First-principles data

[optPBE-vdW] ferroelectric TaLiO₃ (space group R3c), at a pressure of 15 GPa: calculated electronic band gap = 4.05 eV; vs measured: TaLiO3 (R3c) at ambient pressure: band gap = 4.7 eV
[hybrid DFT (HSE06)] BiInY₆O₂ (space group Fm3̄m), ε_[110] = +1%, uniaxial: lowest optical phonon frequency at Γ (imaginary shown as negative) = 61.96 cm⁻¹
[DFT (PBEsol)] MgBeSe₂ (space group P4̄m2): lowest optical phonon frequency at Γ (imaginary shown as negative) = 98.01 cm⁻¹, direction-averaged optical dielectric constant = 5.520, polarization-averaged long-wavelength refractive index = 2.349, signed birefringence (nε − nω) = -0.009
[DFT (PBEsol)] θ-Al₂O₃ (space group C2/m), ε_[100] = +0.8%, uniaxial: lowest optical phonon frequency at Γ (imaginary shown as negative) = 186.0 cm⁻¹, orientation-averaged phonon thermal conductivity at room temperature = 35.30 W/(m K), average lattice thermal conductivity of the isotopically pure crystal at room temperature = 35.35 W/(m K); vs measured: unstrained Al2O3 (corundum (sapphire), R-3c): thermal conductivity = 36 W/(m K) (298 K)
[evGW@r2SCAN] ordered Mg₀.₂₅Cd₀.₇₅S (space group I4̄2m): calculated electronic band gap = 3.16 eV
[DFT (PBEsol)] CuPd₂Mg₃ (space group P4/mmm): incompressibility = 94 GPa
[DFT (r2SCAN)] ZrHfGe₂O₈ (space group Cm): effective mass of electrons = 0.63 m0
[hybrid DFT (HSE06)] SrCa3S4 (space group P4/mmm), +1.5% uniaxial strain along [110]: volume = 24.5 Å^3/atom
[DFT (PBEsol)] Ag₃RbSe₂ (space group P3̄m1): calculated minimum direct band gap = 1.915 eV
[DFT (PBEsol)] GaZnTi₂ (space group P4/mmm): lowest optical phonon frequency at Γ (imaginary shown as negative) = 134.7 cm⁻¹, phonon-limited basal-plane resistivity at room temperature = 17.31 micro-ohm cm, phonon-limited resistivity along the c axis at room temperature = 41.86 micro-ohm cm, electron-phonon coupling parameter = 0.336, electron mean free path at room temperature = 5.501 nm
[hybrid DFT (HSE06)] GaTi₆Sb (space group Pm3̄) (remark: doubtful: it includes the strain energy of another functional's geometry): formation enthalpy = -0.33 eV atom⁻¹
[PET-OMAD-S (machine-learned potential)] CdBeSe₂ (space group Pmc2₁) (remark: without LO-TO splitting): ω_max(Γ) = 517 cm⁻¹
[r2SCAN+D3(BJ)] ZnCuY₂As₂O₂ (space group P4̄m2), (110) plane strained biaxially by +1.6%: electronic density of states near the Fermi level (within about 0.2 eV) = 0.176 states/eV per atom, strain energy = 4.163 meV atom⁻¹, average in-plane stress (σxx + σyy)/2 (tensile > 0) = 2.451 GPa
[DFT (PBEsol)] Co₅Ge (space group Amm2) (remark: doubtful: it relaxed to a cell whose proportions differ from the given one's by over 8%): magnetization M = 1.10 μB/atom
[hybrid DFT (HSE06)] Cu2HgSnS4 (space group I-42m), -1.5% biaxial strain in the (001) plane: calculated electronic band gap = 0.89 eV; vs measured: unstrained Cu2HgSnS4 (I-42m): band gap = 0.83 eV (powder, UV/Vis/NIR diffuse reflectance)
[DFT (PBEsol)] TlKH₂Cl₄ (space group I422): lowest optical phonon frequency at Γ (imaginary shown as negative) = 39.87 cm⁻¹, direction-averaged optical dielectric constant = 3.265, polarization-averaged long-wavelength refractive index = 1.807, signed birefringence (nε − nω) = -0.112